Sb₂Se₃ (C2/m, no. 12); DFT-LDA; formation energy -0.19 eV/atom [lab value: Sb2Se3 (Pnma): formation enthalpy -128 kJ/mol (at 298.15 K, by direct synthesis calorimetry)]
rock-salt ZrN; DFT (PBE); volume 12.1 Å³/atom [lab value: volume 11.99 Å³/atom (diffraction)]
TaYO₄ (P4̄m2, no. 115); GW (G₀W₀@PBE); calculated band gap 3.80 eV [lab value: TaYO4 (phase not stated): optical gap 5.0 eV (luminescence excitation spectrum)]
Sn₄GeSTe₄ (R3m, no. 160), +1% (112̄0) biaxial strain; PET-OMat-S (machine-learned potential); volume 31.1 Å³/atom